Calculations on LiAgP2S6 (C2) with GLLB-SC yield an electron effective mass m* of 1.83 m0.
With DFT-PBE, we obtain for Pb2TiSnO6 (Pmm2) an electron effective mass m* of 0.61 m0.
With PBE+D3(BJ), we obtain for In2SeS (P-6m2) an electron effective mass m* of 0.10 m0.
Calculations on Pb2ZrTiO6 (P4mm) with DFT-PBE yield an electron effective mass m* of 0.92 m0.
Calculations on GaAlO3 (Cm) ((001) plane strained biaxially by +2%) with DFT-PBEsol yield an electron effective mass m* of 0.30 m0.
With LAK, we obtain for Na2MgSe2 (Ibam) (-1.2% strain applied along the [001] axis) an electron effective mass m* of 0.25 m0.
Calculations on YScInN3 (Imm2) with DFT-r2SCAN yield an electron effective mass m* of 0.42 m0.
Calculations on InGaZnO4 (IGZO) (R3m) (under uniaxial strain of +3% in the [0001] direction, other dimensions fixed) with DFT-PBEsol yield an electron effective mass m* of 0.17 m0. When unstrained InGaZnO4 (R-3m) is measured, the electron mass is 0.2 m_e (Seebeck coefficient against carrier density).
Calculations on Be2InN2Cl (P-6m2) (at the lattice parameters of Be2YN2Cl) with DFT-PBE yield an electron effective mass m* of 0.24 m0.
Calculations on HgSO4 (mercuric sulfate) (F-43m) with PBE+D3(BJ) yield an electron effective mass m* of 0.44 m0.
Calculations on HfGeO4 (hafnium germanate) (Cmmm) with DFT (LDA) yield an electron effective mass m* of 0.36 m0.
With DFT-PBEsol, we obtain for AlGa2N3 (Cc) an electron effective mass m* of 0.22 m0.
Calculations on orthorhombic silicon diselenide with r2SCAN+D3(BJ) yield an electron effective mass m* of 0.68 m0.
Calculations on Sc2LaAlO6 (R3) (under an applied pressure of 12 GPa) with DFT-PBE yield an electron effective mass m* of 1.36 m0.
Calculations on Lu2Ge2O5 (P-3m1) with BLYP yield an electron effective mass m* of 0.43 m0.
With revPBE, we obtain for Bi2CdS4 (I-42d) an electron effective mass m* of 0.23 m0.